DFT results

crystal  space group  case  functional  remark  result  observed
B1 PbSe  -  -  revPBE+D3  of the electrons alone, at long wavelengths  index of refraction 4.62; Δn 0.000  refractive index = 4.6 (at 3000 nm)
Zn4Si2O7(OH)2·H2O  Imm2  -  r²SCAN+rVV10  -  formation energy from the elements -1.9 eV atom⁻¹  formation enthalpy = -3865 kJ/mol for Zn4Si2H4O10 (298.15 K, melt solution calorimetry)
cubic perovskite LiBaF3  -  -  HSEsol  -  calculated minimum direct energy gap 8.68 eV  optical gap = 10.08 eV (single crystal, VUV absorption edge)
SrGeO3  Pm-3m  -  HSE06  -  formation energy from the elements -2.3 eV atom⁻¹  -
CsCdAuS2  Cmme  on the r2SCAN+rVV10 structure  QSGW with the vertex  -  calculated band gap 3.9 eV  CsCdAuS2 (phase not stated): band gap = 3.0 eV
cubic ThO2  -  -  PBEsol  -  lattice parameter a 5.563 Å  a = 5.6 Å
CuInTe2  I-42d  -  optB88-vdW  -  cell volume per atom 31 Å³/atom  volume = 29.33 Å³/atom (diffraction)
RbBa2P5O15  Pc  -  PBE  -  formation energy from the elements -2.5 eV atom⁻¹  -
URu2Si2  I4/mmm  -  PBEsol  the same as without the splitting, since it is a metal in PBEsol  highest zone-centre mode frequency (LO/TO splitting included) 465 cm⁻¹  -
Ba3NiTa2O9  P-3m1  -  PBE+D3  in its own antiferromagnetic order  total magnetic moment per atom 0.0 μ_B/atom  -
L12 ThRh3  -  -  r2SCAN  -  cell volume per atom 17 Å³/atom  volume = 17.82 Å³/atom (diffraction)
CaTe2O5  P21/c  -  HSE06+D3  -  cell volume per atom 16 Å³/atom  volume = 16.87 Å³/atom (293 K, diffraction)
BaMgF4  Cmc2_1  -  RPBE  -  cell volume per atom 16 Å³/atom  volume = 14.43 Å³/atom (10 K, diffraction)
Cd4As2Br3  Pa-3  -  r²SCANh  -  calculated band gap 2.0 eV  -
AlN  F-43m  -  HSEsol  -  lattice parameter a 4.348 Å  a = 4.365 Å (zincblende (B3), X-ray powder diffraction)
rock-salt EuSe  -  -  optB88-vdW  -  lattice parameter a 6.085 Å  a = 6.191 Å (298 K)